compound	space group	functional	remark	result	measured
1L MoTe2 contacted by TiS2	-	r2SCAN+rVV10	-	ideal work of separation (unrelaxed) 0.315 J/m^2; equilibrium interlayer distance d_eq 3.49 Å; WF of the contact 5.94 eV; vacuum-level shift ΔE_vac upon sheet adsorption -0.857 eV	-
tetragonal BiOCl(001) on a rhombohedral LaCuO2(01-12) substrate	-	r2SCAN+rVV10	-	ideal work of separation 0.500 J/m^2; d_min (film–substrate) 2.64 Å; interface dipole potential step ΔV 0.852 eV	-
Al31SiO48	R3	r²SCAN	-	V/N 8.6 A^3/atom	-
monoclinic Ba2ZnO3(001) on a rhombohedral InGaZnO4(11-20) substrate	-	r2SCAN+rVV10	-	ideal work of separation 1.44 J/m^2; d_min (film–substrate) 1.88 Å; interface dipole potential step ΔV -1.16 eV	-
I41/a BaWO4(001) on P-43m Cu3VSe4(100)	-	r2SCAN+rVV10	-	d_min (film–substrate) 2.03 Å	-
bronze-phase titanium dioxide	-	r²SCAN	-	V/N 11.9 A^3/atom	TiO2 (P42/mnm): volume = 10.41 Å³/atom (diffraction)
Fm-3m Cu(111) on P21/c ZrO2(110)	-	r2SCAN+rVV10	this method failed a lab check: work of separation	ideal work of separation 1.09 J/m^2	-
P-3m1 NiTe2(0001) on P63/mmc BN(0001)	-	r2SCAN+rVV10	-	d_min (film–substrate) 3.60 Å; interface dipole potential step ΔV 0.329 eV	-